Simulation summary

CuZrN2 in P3m1 / BLYP / cell volume per atom: 12.7 Å³/atom
Pt4S6SeTe in P3m1 / rev-vdW-DF2 / cell volume per atom: 19.2 Å³/atom
Ru2PuSi2 in Fmmm, biaxially strained by +2.4% in the (001) plane / PET-OMat-S (machine-learned potential) (remark: not the ground state) / cell volume per atom: 17.3 Å³/atom
C10H8N2 in P21/c / rVV10 / cell volume per atom: 10.1 Å³/atom [lab value: volume = 10.67 Å³/atom (100 K, diffraction)]
Sn2AgAuPd in P3m1 / PET-OMat-S (machine-learned potential) / cell volume per atom: 21.2 Å³/atom
CuYGeS3 in P21/m / PBEsol / cell volume per atom: 20.0 Å³/atom
SnCa2Sr4GeSe8 in C2/m / PBEsol / cell volume per atom: 27.4 Å³/atom
Y2Pt2In in P4/mbm / PBEsol / cell volume per atom: 21.4 Å³/atom
TiZnCd2In3 in C2/m / r²SCAN+rVV10 / cell volume per atom: 21.6 Å³/atom
Ni6AlZr in P4/mmm / MACE-MPA-0 (machine-learned potential) / cell volume per atom: 12.4 Å³/atom
AlPdGd in Pnma / PBEsol / cell volume per atom: 19.6 Å³/atom
HgZn3S3Te in R3m, -1.6% biaxial strain in the (0001) plane / N12 / cell volume per atom: 22.2 Å³/atom
CuSnSb2 in I-42d / PET-MAD-S 1.6 (machine-learned potential) / cell volume per atom: 29.5 Å³/atom
Cu2Pt2Co in P-3m1, uniaxially strained by -2.4% along [0001] / r2SCAN / cell volume per atom: 13.1 Å³/atom
Zn2Pd5Cd in I4/mmm / r2SCAN / cell volume per atom: 15.1 Å³/atom
beta-germanium telluride, at 4 gigapascals / r2SCAN / cell volume per atom: 24.9 Å³/atom [lab value: GeTe (Fm-3m) at ambient pressure: volume = 27.27 Å³/atom (diffraction)]
Pb5CdSn2Se8 in Cm / N12 / cell volume per atom: 27.7 Å³/atom
ZnCd3SSe3 in P3m1, uniaxially strained by +1.5% along [1-100] / PBEsol / cell volume per atom: 26.0 Å³/atom
Bi2Ca5O2 in P4/mmm, biaxially strained by +3.6% in the (001) plane / r2SCAN / cell volume per atom: 25.6 Å³/atom
TaAs2BiO10 in Fmm2, at 8 gigapascals / PBEsol / cell volume per atom: 11.2 Å³/atom
SiSn in P63mc / rSCAN / cell volume per atom: 27.3 Å³/atom
W2Si3C5 in Imm2, uniaxially strained by -3% along [010] / MACE-MPA-0 (machine-learned potential) / cell volume per atom: 11.4 Å³/atom
CaSrBa2P2O in Immm / MS-PBEl / cell volume per atom: 27.8 Å³/atom
GaIn3Se3S in Cm, biaxially strained by +2% in the (100) plane / HSE06+D3 / cell volume per atom: 28.8 Å³/atom